Simulation summary

Co2PdGeSi2 (P4/mmm, tetragonal), under 6 GPa pressure by PBEsol+SOC (remark: doubtful: the result may owe much to the strain of another method's geometry) -> D(E) averaged from about 0.2 eV below to about 0.2 eV above EF 0.621 states/eV per atom
Sn2S3Se (P-1, triclinic) by HSE06+D3 -> computed energy band gap 1.80 eV
Mg4Zn3O7 (R3m) by rigid-ion Morse (force field) -> bulk modulus K 177 GPa
Ca3Ti2O7 (Cmc21), at 20 GPa by hybrid DFT (HSE06) -> computed minimum vertical band gap 4.256 eV; vs experiment: Ca3Ti2O7 (Cmc21) at ambient pressure: band gap 3.94 eV (single crystal, 300 K, optical absorption)
InAlPAs (P3m1, trigonal) by optB88-vdW -> average volume per atom 25.0 A^3/atom
C9H7Sb3 (P-1, triclinic) by rVV10 -> ΔEf 0.33 eV/atom
Sr2ScRuO6 (P4/mmm, tetragonal) by DFT (PBEsol) -> D(E) averaged from about 0.2 eV below to about 0.2 eV above EF 0.650 states/eV per atom
LuCuO2 (R-3m, rhombohedral) by DFT (PBEsol) -> computed energy band gap 2.45 eV
C12H14N4O6Zn (P-1, triclinic) by rVV10 (remark: doubtful) -> hole effective mass (harmonic mean over directions) 3.099 m_e
Hf3Zr3CoBi2 (P-62m, hexagonal) by SevenNet-l3i5 (machine-learned potential) (remark: without LO-TO splitting) -> highest-frequency Γ mode without LO–TO splitting 193 cm-1
BaZn2As2 (P-3m1), -1% biaxial strain in the (0001) plane by HSE06+BSE -> median energy of optical excitations 3.119 eV
Hf4TeS (Pmma, orthorhombic) by r²SCAN-L -> D(E) averaged from about 0.4 eV below to about 0.4 eV above EF 0.472 states/eV per atom
CsFe2Bi2 (I4/mmm, tetragonal) by DFT (PBEsol) -> average volume per atom 25.2 A^3/atom
bcc Sn (Im-3m, cubic), under 4.5 GPa pressure by DFT (r2SCAN) -> a 3.683 Å, density 7.893 g cm⁻³, average nearest-neighbor distance ⟨dNN⟩ 3.189 Å, shortest Sn–X distance (X in the first shell) 3.189 Å, longest Sn bond length in the first coordination shell 3.189 Å, volumetric strain -7.050 %; vs experiment: Sn (A5, I41/amd) at ambient pressure: density 7.3 g/cm³ (298 K)
GePSe (C2/m, monoclinic) by r²SCAN+D3(BJ) -> electron band mass 0.67 m_e
Sn4H8N2S2 (C2/c) by M06-SX -> computed energy band gap 2.81 eV